First-principles data

thortveitite-type O7Sc2Si2 by vdW-DF2 => calculated widest gap near the Fermi level 4.092 eV, calculated gap between filled and empty levels 4.092 eV
PtS3SeSn [C2/m] by HSE06 => calculated widest gap near the Fermi level 1.569 eV, calculated gap between filled and empty levels 1.569 eV
CrLiO4Rb [P63] by GW (G₀W₀@r²SCAN) => calculated widest gap near the Fermi level 6.104 eV, calculated gap between filled and empty levels 6.104 eV
α-cristobalite GeO2 [P41212], Ti replacing Ge, substitution level 1/8 by HSE12 => calculated widest gap near the Fermi level 6.186 eV, calculated gap between filled and empty levels 6.186 eV; vs measured: undoped GeO2 (rutile, P42/mnm): band gap = 4.68 eV (10 K, optical absorption)
rock-salt PbSe, Ru replacing Pb, substitution level 1/16 by DSH (remark: doubtful) => calculated widest gap near the Fermi level 0.394 eV; vs measured: undoped PbSe (cubic, Fm-3m): band gap = 0.27 eV (300 K)
AlGa5N6 [C222], neutral N monovacancy (next to 4 Ga), supercell size: 24 atoms by HSE06 => calculated widest gap near the Fermi level 2.382 eV, calculated gap between filled and empty levels 0.000 eV
Ca2O7Ta2 [C2/m], Nb replacing Ta, substitution level 1/6 by GW (G₀W₀@PBEsol) => calculated widest gap near the Fermi level 6.263 eV, calculated gap between filled and empty levels 6.263 eV
Al2Ge2O7 [P21/m], neutral Ge monovacancy (site 1 of 2), supercell size: 44 atoms by HSE06 (remark: doubtful) => calculated widest gap near the Fermi level 3.158 eV
CsI3Mg [P63/mmc], Te replacing I, substitution level 1/18 by HSE06 => calculated widest gap near the Fermi level 2.402 eV, calculated gap between filled and empty levels 1.427 eV, net spin moment of the cell 1 μB, largest spin moment on one atom 0.564 μB; vs measured: undoped CsI3Mg (CsNiCl3 type, P63/mmc): band gap = 4.8 eV (approximate value)
AsBaTl [P3m1], Pt replacing Tl, substitution level 1/9 by PBEsol => calculated widest gap near the Fermi level 0.549 eV, calculated gap between filled and empty levels 0.000 eV
chalcopyrite CdP2Si by HISS => calculated widest gap near the Fermi level 2.274 eV, calculated gap between filled and empty levels 2.274 eV; vs measured: band gap = 2.2 eV (chalcopyrite, 298 K)
CdCu2O4 [I41/a], In replacing Cd, substitution level 1/4 by WC => calculated widest gap near the Fermi level 0.241 eV, calculated gap between filled and empty levels 0.000 eV
Cd4Te7Zn3 [Imm2], Hg replacing Cd (site 4 of 4), substitution level 1/8 by r²SCAN+D3(BJ) => calculated widest gap near the Fermi level 1.129 eV, calculated gap between filled and empty levels 1.129 eV
HfZr3S6Se2 [P2/m], Te substituting for Se, 25% Te by HISS+SOC => calculated widest gap near the Fermi level 0.959 eV, calculated gap between filled and empty levels 0.959 eV
wolframite-type O4ScTa [P2/c] by HSE06 => calculated widest gap near the Fermi level 5.800 eV, calculated gap between filled and empty levels 5.800 eV
MoSeTe3W, neutral Mo-on-W antisite defect in a sheet, supercell size: 36 atoms by HSE06 => calculated widest gap near the Fermi level 1.564 eV, calculated gap between filled and empty levels 1.564 eV